Simulation summary

B1 LaP was studied in r2SCAN, where its average volume per atom equals 28.0 Å3/atom. Experiment gives LaP (Fm-3m) a volume of 27.34 Å³/atom (diffraction).
CN3Nb4 (space group P4/mmm, tetragonal) was studied in PET-OMAD-S (machine-learned potential), where its average volume per atom equals 10.6 Å3/atom.
C2SiTi (space group P-4m2, tetragonal) was studied in MACE-MPA-0 (machine-learned potential), where its average volume per atom equals 11.8 Å3/atom.
MgTe (space group F-43m) was studied in PET-OMAD-S (machine-learned potential), where its average volume per atom equals 33.4 Å3/atom. As measured, MgTe (P63mc) has a volume of 33.00 Å³/atom (diffraction).